DFT results

PET-OMAD-S (machine-learned potential) run on Na3PSe3 (P213, no. 198) finished: lowest zone-centre optic mode frequency (negative when imaginary) = 50.51 cm^-1
PBE run on Fe2Pd3 (I4/mmm), on the lattice of Fe2Co3 finished: nearest-neighbor distance averaged over all atoms = 2.409 Å, mean first-shell distance at the Pd site = 2.596 Å
SevenNet-l3i5 (machine-learned potential) run on ScGaO3 (R32, no. 155), (0001) in-plane biaxial strain of +2.4%, no out-of-plane cell relaxation finished: lowest zone-centre optic mode frequency (negative when imaginary) = 132.0 cm^-1
PBE run on GeSc2Se2Te2 (I-4m2), +2.25% uniaxial strain along [100] (remark: doubtful: the gap is so narrow that the bands may be inverted) finished: electron effective mass m* = 0.34 m0
PBEsol run on Ba2ZrRuO6 (Fm-3m, no. 225) finished: bulk modulus = 177 GPa
PBE+D3(BJ) run on TiMoS4 (P2/m, no. 10) finished: volume = 17.8 A^3/atom
PET-OMat-S (machine-learned potential) run on ordered Hf0.4Zr0.6C (R-3m, no. 166), (10-10) biaxial strain, ε = +0.5% finished: volume = 12.9 A^3/atom
PBEsol run on wurtzite GaP, +2.4% uniaxial deformation along [11-20] finished: a = 3.833 Å, lattice constant c = 6.294 Å, crystallographic density D_x = 4.113 g/cm^3, nearest-neighbor distance averaged over all atoms = 2.352 Å, min. P–1NN distance = 2.352 Å, longest P–X distance (X = first-shell neighbor) = 2.370 Å [expt.: GaP (P63mc): a = 3.839, c = 6.34 Å (nanostructure, powder X-ray diffraction); unstrained GaP (cubic -43m, F-43m): density 4.13 g/cm³]
GLLB-SC run on Pb3SO6, freestanding sheet finished: m_h* (harmonic average over directions) = 1.394 m0
PBEsol run on Co5PdNi4 (P3m1), -2.25% biaxial strain in the (0001) plane, other dimensions held finished: theoretical electronic band gap = 0.00 eV
HSE06@PBE run on BaPbLaPO6 (F-43m, no. 216), (001) in-plane biaxial strain of +3%, no out-of-plane cell relaxation finished: theoretical electronic band gap = 4.20 eV
PBE+D3(BJ) run on NbMo2ReS8 (Imm2), -1.5% biaxial strain in the (010) plane finished: strain energy = 7.391 meV per atom, average in-plane normal stress (+ tensile, − compressive) = -4.417 GPa
PBE run on ordered Cs0.5Rb0.5GeBr3 (P4/mmm, no. 123), with the lattice vectors of CsRbSn2Br6 finished: m_h* (harmonic average over directions) = 0.192 m0
r2SCAN run on Ni3Cu3Sn2 (Pm, no. 6) finished: DOS within ~0.2 eV of E_F = 0.457 states/eV per atom
PBEsol run on Ta3WC4 (R-3m, no. 166), 10 GPa finished: a = 3.096 Å, lattice constant c = 30.27 Å, crystallographic density D_x = 15.36 g/cm^3, nearest-neighbor distance averaged over all atoms = 2.181 Å, min. C–1NN distance = 2.166 Å, longest C–X distance (X = first-shell neighbor) = 2.199 Å
PBEsol run on B3V3N8 (P-6, no. 174), -3% uniaxial deformation along [1-100] finished: volume = 9.5 A^3/atom
PET-MAD-S 1.6 (machine-learned potential) run on RuPd2NiGe2 (P-4m2, no. 115), (001) biaxial strain, ε = +0.5% finished: volume = 14.5 A^3/atom
MACE-MPA-0 (machine-learned potential) run on TiO2 (P3121, no. 152), +1.6% uniaxial deformation along [1-100] finished: volume = 19.8 A^3/atom [expt.: unstrained TiO2 (P42/mnm): volume 10.40 Å³/atom (diffraction)]
HSE06@PBE run on 2H-GaS, (0001) biaxial strain, ε = +1% finished: theoretical electronic band gap = 2.17 eV [expt.: unstrained GaS (beta polytype, hexagonal, P63/mmc): band gap 2.53 eV (300 K, photomodulated reflectance)]
PBEsol run on Ta3Mo2 (Fmmm, no. 69) finished: volume = 16.6 A^3/atom
RPBE run on CoTa2O6 (P42/mnm), +1.5% uniaxial strain along [100] finished: largest local spin magnetic moment μ_spin = 2.591 μ_B
HSE06@PBE run on Zn4S3O (P-43m, no. 215) finished: theoretical direct band gap = 2.170 eV
rigid-ion Morse (force field) run on orthorhombic perovskite BaTiO3 (remark: doubtful) finished: volume = 12.8 A^3/atom [expt.: volume 12.87 Å³/atom (diffraction)]
PBE run on ZrMoN2 (P-3m1) (remark: without LO-TO splitting) finished: highest Γ-point phonon frequency = 542 cm^-1